compound  symmetry  measured  functional  remark  calculated band gap [eV]
Al4CO4  Cmc21  -  HSE06  -  5.18
LaGdZn2Sb2O2  P4mm  -  HSE06  -  0.78
Co4InO8  Cm  -  r²SCAN+U  -  0.87
Y3CS2  C2/m  -  HSE06  -  0.00
K3CeSb2Te6  C2/m  -  HSE06  -  2.03
KLuFeO3  Cmcm  -  HSE06  -  2.59
AgHg2AlTe4  I-42m  -  HSE06  -  0.97
RaNbF6  C2/m  -  HSE06  -  2.28
ZrAs8O18  C2/c  -  r2SCAN  -  3.90
CaAuAs  P63/mmc  -  HSE06  -  0.00
RbHgCl2F  P21/m  -  HSE06  -  3.79
Zn3Ta2O8  C2/c  band gap 4.5 eV (powder, UV-Vis diffuse reflectance)  HSE06  -  5.46
LaSbSe  Imm2  -  HSE06  -  0.00
TlSrPuBr6  P-31c  -  r²SCAN+U  -  2.00
apatite-type Pb5(AsO4)3Cl  -  -  HSE06  -  4.31
TiTa2Mo  P4/mmm  -  r2SCAN  -  0.00
Fe2Ge  I4/mmm  -  r2SCAN  -  0.00
MoBr3Cl  C2/m  -  HSE06  -  0.17
Na3ErY2S6  C2/m  -  HSE06  4f levels left out  3.26
Na2MoTe4O12  C2/c  -  r2SCAN  -  2.83
Pd4CuAl  Cmmm  -  r2SCAN  -  0.00
C14H10BrMnN2O3S  P-1  -  HSE06  -  3.14
Rb3Y3HfS8  R-3m  -  HSE06  -  2.90
TiMoGaC  P63mc  -  r2SCAN  -  0.00